First-principles data

Task: estimate the HSE result for the (11-20) surface of KTaO3 (R-3) (10.9 Å film).
Answer: E_vac − E_CBM 1.4 eV

Q: What does MS-PBEl give for rhombohedral Sn3S4Se2 (R3, no. 146) (remark: doubtful: it includes the strain energy of another functional's geometry)?
A: The formation energy per atom is -0.3 eV per atom.

Task: estimate the PET-MAD-S 1.6 (machine-learned potential) result for RaSrCdSb2 (Cmc21).
Answer: cell volume per atom 37 Å3/atom

Q: What does Stillinger-Weber (force field) give for monoclinic Zn5SSe2Te2 (Cm, no. 8)?
A: The Voigt–Reuss–Hill shear modulus is 33.64 GPa, the VRH Young's modulus is 88.83 GPa, the Poisson's ratio (Voigt–Reuss–Hill average) is 0.320, the vL (polycrystal) is 4.933 km s⁻¹, the transverse acoustic velocity vT in polycrystalline form is 2.537 km s⁻¹ and the θD from the mean sound velocity is 291.1 K.

Q: What does GGA-PBEsol give for rhombohedral Sc4S(10-11) surface (R-3m, no. 166) (8.8 Å film) (remark: doubtful: the cells may differ in a second way, such as a distortion that only some of them made, so their differences needn't come from the stated change)?
A: The work function φ is 3.5 eV.

Task: estimate the GGA-PBEsol result for Au substituting for Ni in Y2PtNiC (P4/mmm) (1 in 6).
Answer: DOS within ~0.4 eV of EF 0.501 states/eV per atom

Task: estimate the GGA-PBEsol result for a neutral Cd vacancy in Cm3CdO4 (R-3m) (32-atom cell, from the pure elements).
Answer: E_f -2.3 eV

As measured, undoped Li2O (Fm-3m) has an optical gap of 6.6 eV (optical absorption).
Q: What does SCAN0 give for a substitutional Se impurity at the O site (Se_O) in orthorhombic Li2O (Pnma, no. 62) (1 in 16)?
A: The theoretical largest energy gap near the Fermi level is 7.782 eV and the theoretical E_LUMO − E_HOMO is 7.782 eV.

Task: estimate the optB88-vdW result for L12 TiPd3.
Answer: DOS within ~0.4 eV of EF 0.877 states/eV per atom

Q: What does r²SCAN give for a substitutional Ta impurity at the Zr site (Ta_Zr) in tetragonal Mg2ScZrAu2Ag2 (P-4m2, no. 115) (1 in 4)?
A: The substitution energy E_sub is 1.7 eV.

Task: estimate the GGA-PBEsol result for hexagonal Ca3Mg3In2 (P-62m, no. 189) (remark: without LO-TO splitting).
Answer: highest Γ-point phonon frequency 199 cm⁻¹

Task: estimate the HSE result for orthorhombic ZnPbAsSb (I212121, no. 24) (remark: doubtful: it includes the strain energy of another functional's geometry).
Answer: formation energy per atom 0.0 eV per atom

Q: What does GGA-PBEsol give for orthorhombic SnSeTe(010) surface (Pnma, no. 62) (6.0 Å film)?
A: The E_vac − E_CBM is 4.6 eV.

Q: What does LDA give for an isolated sheet of trigonal BSe (P-3m1, no. 164) (3 layers)?
A: The conduction-band effective mass is 0.33 m_0.

Q: What does rVV10 give for a neutral Pb vacancy (site 2 of 3) in Pb3SnSe3Te (P4mm) (32-atom cell, from the pure elements)?
A: The E_f is 1.8 eV.

Task: estimate the HSE result for a neutral Al vacancy (site 2 of 2) in NbPt12Al3 (P4/mmm) (32-atom cell, from the pure elements) (remark: doubtful: it includes the strain energy of another functional's geometry).
Answer: E_f 4.1 eV

Q: What does r²SCAN give for the neutral Pd vacancy (V_Pd) (site 3 of 4) in tetragonal Mn2Pd9Al (P4/mmm, no. 123) (48-atom cell)?
A: The DOS within ~0.4 eV of EF is 0.720 states/eV per atom, the DOS spin polarization near EF is -11.87 %, the total spin moment per cell is 38.48 μ_B and the maximum local spin moment is 4.268 μ_B.

Q: What does r²SCAN give for a neutral W vacancy in NbWMo2 (P4/mmm) (32-atom cell)?
A: The average outward relaxation of the first-neighbor shell around the defect is -0.008 Å and the maximum host-atom displacement is 0.012 Å.

Task: estimate the LDA result for a substitutional Se impurity at the O site (Se_O) in orthorhombic Na3POS3 (Cmc21, no. 36) (1 in 4).
Answer: theoretical largest energy gap near the Fermi level 1.872 eV and theoretical E_LUMO − E_HOMO 1.872 eV

Q: What does GGA-PBEsol give for tetragonal SmScGe (I4/mmm, no. 139)?
A: The a is 4.277 Å, the unit-cell parameter c is 15.77 Å, the theoretical density is 6.169 g/cm³, the average nearest-neighbor distance is 2.964 Å and the minimum atomic pair distance r_min is 2.872 Å.

Task: estimate the EAM (force field) result for monoclinic Ni8Cu3 (C2/m, no. 12).
Answer: K0 165 GPa

Q: What does HSE give for a substitutional Ga impurity at the In site (Ga_In) in rhombohedral AgInSe2 (R-3m, no. 166) (1 in 7) (remark: doubtful: it includes the strain energy of another functional's geometry)?
A: The substitution energy E_sub is 0.3 eV.

Task: estimate the rev-vdW-DF2 result for hexagonal Zr2ZnN (P63/mmc, no. 194).
Answer: DOS within ~0.4 eV of EF 0.545 states/eV per atom

Task: estimate the GGA-PBEsol result for the neutral F vacancy (V_F) in rhombohedral YCuF6 (R-3, no. 148) (32-atom cell).
Answer: total spin moment per cell 7 μ_B and maximum local spin moment 1.155 μ_B